manganese ruthenium silicide (Mn₂RuSi) (space group F-43m) by r²SCAN → mean CLTE (100 K) 8.1 ×10⁻⁶ K⁻¹, mean CLTE (200 K) 12.3 ×10⁻⁶ K⁻¹, mean CLTE (300 K) 13.6 ×10⁻⁶ K⁻¹, mean CLTE (400 K) 14.1 ×10⁻⁶ K⁻¹, mean CLTE (500 K) 14.3 ×10⁻⁶ K⁻¹, mean CLTE (700 K) 14.5 ×10⁻⁶ K⁻¹
Ge₄TeSe₃ (space group R3m) by r2SCAN+rVV10 → mean CLTE (200 K) 11.4 ×10⁻⁶ K⁻¹, mean CLTE (300 K) 11.5 ×10⁻⁶ K⁻¹, mean CLTE (400 K) 11.6 ×10⁻⁶ K⁻¹, mean CLTE (500 K) 11.6 ×10⁻⁶ K⁻¹, mean CLTE (700 K) 11.6 ×10⁻⁶ K⁻¹, mean CLTE (1000 K) 11.6 ×10⁻⁶ K⁻¹
β-NaFeO2-type magnesium silicon nitride by r²SCAN → mean CLTE (1000 K) 6.6 ×10⁻⁶ K⁻¹, mean CLTE (1300 K) 6.7 ×10⁻⁶ K⁻¹
nickel orthosilicate spinel by r2SCAN+U → mean CLTE (1000 K) 8.0 ×10⁻⁶ K⁻¹, mean CLTE (1300 K) 8.1 ×10⁻⁶ K⁻¹
titanium arsenide (space group P6₃/mmc) by r²SCAN → mean CLTE (1000 K) 10.9 ×10⁻⁶ K⁻¹, mean CLTE (1300 K) 11.1 ×10⁻⁶ K⁻¹
Ga3AlN4 (space group Pm) by r²SCAN → mean CLTE (1000 K) 5.8 ×10⁻⁶ K⁻¹, mean CLTE (1300 K) 6.0 ×10⁻⁶ K⁻¹
barium nickel tungstate (space group Fm-3m) by r2SCAN+U → mean CLTE (1000 K) 11.9 ×10⁻⁶ K⁻¹, mean CLTE (1300 K) 12.0 ×10⁻⁶ K⁻¹
AlB2-type CrB2 (space group P6/mmm) by r²SCAN → mean CLTE (100 K) 2.0 ×10⁻⁶ K⁻¹, mean CLTE (200 K) 4.9 ×10⁻⁶ K⁻¹, mean CLTE (300 K) 6.7 ×10⁻⁶ K⁻¹, mean CLTE (400 K) 7.9 ×10⁻⁶ K⁻¹, mean CLTE (500 K) 8.6 ×10⁻⁶ K⁻¹, mean CLTE (700 K) 9.4 ×10⁻⁶ K⁻¹ [expt.: linear thermal expansion coefficient 10.5 10⁻⁶/K (hexagonal)]
B2 NiAl (space group Pm-3m) by r²SCAN → mean CLTE (1000 K) 12.8 ×10⁻⁶ K⁻¹, mean CLTE (1300 K) 12.9 ×10⁻⁶ K⁻¹
Co₂₁Ge₂B₆ (space group Fm-3m) by r²SCAN → mean CLTE (1000 K) 14.6 ×10⁻⁶ K⁻¹, mean CLTE (1300 K) 14.9 ×10⁻⁶ K⁻¹
magnesium orthovanadate (space group Cmce) by r²SCAN → mean CLTE (1000 K) 10.7 ×10⁻⁶ K⁻¹
iridium silicide (Ir₃Si) (space group I4/mcm) by r²SCAN → mean CLTE (1000 K) 8.0 ×10⁻⁶ K⁻¹, mean CLTE (1300 K) 8.1 ×10⁻⁶ K⁻¹
magnesium zinc oxide (MgZn₇O₈) (space group Cm) by r²SCAN → mean CLTE (1000 K) 6.2 ×10⁻⁶ K⁻¹, mean CLTE (1300 K) 6.3 ×10⁻⁶ K⁻¹
diamond-cubic germanium (space group Fd-3m) by r²SCAN → mean CLTE (100 K) 2.8 ×10⁻⁶ K⁻¹, mean CLTE (200 K) 5.6 ×10⁻⁶ K⁻¹, mean CLTE (300 K) 6.4 ×10⁻⁶ K⁻¹, mean CLTE (400 K) 6.7 ×10⁻⁶ K⁻¹, mean CLTE (500 K) 6.9 ×10⁻⁶ K⁻¹, mean CLTE (700 K) 7.0 ×10⁻⁶ K⁻¹ [expt.: linear thermal expansion coefficient 5.8 10⁻⁶/K (diamond)]
cubic Sc2O3 (space group Ia-3) by r²SCAN → mean CLTE (100 K) 1.7 ×10⁻⁶ K⁻¹, mean CLTE (200 K) 5.2 ×10⁻⁶ K⁻¹, mean CLTE (300 K) 7.0 ×10⁻⁶ K⁻¹, mean CLTE (400 K) 7.9 ×10⁻⁶ K⁻¹, mean CLTE (500 K) 8.4 ×10⁻⁶ K⁻¹, mean CLTE (700 K) 8.8 ×10⁻⁶ K⁻¹ [expt.: linear thermal expansion coefficient 6.7 10⁻⁶/K (295 K)]
Ga4V2O9 (space group P-3c1) by r2SCAN+U → mean CLTE (1000 K) 8.6 ×10⁻⁶ K⁻¹, mean CLTE (1300 K) 8.8 ×10⁻⁶ K⁻¹